Computed values

r²SCAN gives the thallium copper fluoride TlCuF3 [Pm-3m] an average volume per atom of 13.7 Å³ per atom.
PBE+D3 predicts that (C3N3Cl3)(Cl2)2 [Cm] has an average volume per atom of 20.9 Å³ per atom.
r2SCAN+rVV10 gives IrTe2I [P2_1/c] an average volume per atom of 28.3 Å³ per atom.
HSE gives rock-salt LiBr [Fm-3m] an average volume per atom of 20.6 Å³ per atom. When it is measured, the volume is 20.81 Å³/atom (diffraction).
r²SCAN gives the iron arsenide Fe3As [I4/mmm] an average volume per atom of 12.6 Å³ per atom.
r2SCAN+rVV10 gives the Y-Rh-Ag-Bi compound Y2RhAgBi2 [I-42d] an average volume per atom of 25.0 Å³ per atom.
r2SCAN+rVV10 predicts that Pb3Te2Se [P-3m1] has an average volume per atom of 32.3 Å³ per atom.
GGA-PBE predicts that Ba4Bi2O [I4mm] has an average volume per atom of 38.3 Å³ per atom.
r²SCAN predicts that the Sc-Rh-Sn compound Sc3Rh2Sn3 [P6_3/mcm] (non-spin-polarized) has an average volume per atom of 19.7 Å³ per atom.
r²SCAN predicts that the Y-Co-Ni compound YCo3Ni2 [Cmmm] has an average volume per atom of 13.6 Å³ per atom.
r2SCAN+rVV10 gives the rubidium protactinium selenide RbPaSe3 [I4/mcm] an average volume per atom of 32.1 Å³ per atom.
r²SCAN predicts that the cesium lithium indium bromide Cs3Li2In3Br12 [P-4m2] has an average volume per atom of 32.1 Å³ per atom.